crystal	symmetry	case	theory	result	measured
LuBO3	Pmmn	-	r2SCAN meta-GGA	elastic Debye temperature 384.8 K	-
Si₁₁Sn₃	R3m	with the lattice vectors of Ge₃Si₁₁	r2SCAN meta-GGA	mean distance to the nearest neighbour 2.322 Å; mean distance from the Sn site to its 4 nearest neighbours 2.458 Å	-
C₄GeSi₅	I-4m2	-	r2SCAN meta-GGA	volume 11.9 Å³/atom	-
RhTi₃	Pm-3n	-	r2SCAN meta-GGA	density of states within about 0.2 eV of the Fermi level 1.381 states/eV per atom	-
AsIn₂P	P3m1	biaxially strained by -2.4% in the (0001) plane	GFN1-xTB (tight binding)	energy relative to the unstrained cell 10.65 meV/atom; mean in-plane stress, positive in tension -2.617 GPa	-
Cl₆Cs₂RbRh	Fm-3m	+3% [110]/[001] shear strain	DFT (PBEsol)	theoretical band gap 1.73 eV	-
MgCa3O4	P-43m	on the lattice of MgCd3O4	GAM	theoretical smallest direct gap 2.998 eV	-
CrF₅Li₂O	Cm	-	TM	net magnetic moment 0.11 μB/atom	-
LaHg3Al	I4mm	-	r2SCAN meta-GGA	volume 24.1 Å³/atom	-
Ag₂AlCu₂InZr₂	P-4m2	with the lattice vectors of Zr₂Pd₂Ag₂InAl	r2SCAN meta-GGA	density of states within about 0.2 eV of the Fermi level 0.346 states/eV per atom	-
Heusler FeCo2In	Fm-3m	-	r2SCAN meta-GGA	density 9.134 g/cm³; mean distance to the nearest neighbour 2.573 Å; lattice constant a 5.942 Å; mean distance from the In site to its 8 nearest neighbours 2.573 Å	a = 5.716 Å (diffraction)
Au₄Ti	I4/m	biaxially strained by +2.4% in the (110) plane	HSE06 hybrid DFT	lowest optical phonon at the zone centre (negative if imaginary) 66.50 cm⁻¹	-
TiNb2N	P4/nmm	on the lattice of HfNb2N	HSE06 hybrid DFT	density of states within about 0.2 eV of the Fermi level 0.510 states/eV per atom	-
Al₃NO₃	R-3m	-	HSE06 hybrid DFT	theoretical smallest direct gap 5.856 eV	-
RuTi₂Zr	P4mm	-	r2SCAN meta-GGA	formation energy -0.33 eV/atom	-
Fe3Al	Fm-3m	-	revTPSS	volume 11.4 Å³/atom	-